First-principles data

* alpha-quartz SiO2: DFT-PBEsol (remark: doubtful: it includes the strain energy of another functional's geometry) E_form -2.88 eV per atom; vs experimental value: formation enthalpy -910.94 kJ/mol (alpha quartz)
* LaScSi (100) (space group I4/mmm), 4.3 Å film: DFT-PBE WF 2.81 eV
* Hf6C5 (space group C2/m), neutral vacant hafnium site (site 1 of 2), 33-atom cell, C-rich: DFT-PBEsol formation energy 5.85 eV
* PbHgS2 (11-20) (space group R3m), 4.1 Å film: LAK electron affinity 3.09 eV
* NbVC (space group P2_1/m): SevenNet-0 (machine-learned potential) G_VRH 69.00 GPa, Young's modulus E in the Hill approximation 183.2 GPa
* NaLiCO3 (space group C2/m): DFT-PBEsol average volume per atom 10.8 Å³/atom; vs experimental value: NaLiCO3 (P1): volume 10.78 Å³/atom (295 K, diffraction)
* γ-Ba4Ta2O9 (space group P6_3/m), neutral vacant barium site (site 2 of 3), 30-atom cell, from the pure elements: DFT (LDA) (remark: doubtful: it includes the strain energy of another functional's geometry) formation energy 8.82 eV
* Ni6As2P (space group P-6): PW91 DOS near EF (about ±0.4 eV) 0.600 states/eV per atom, enthalpy of mixing ΔH_mix from the P-62m end members Ni2P and Ni2As 3.325 meV/atom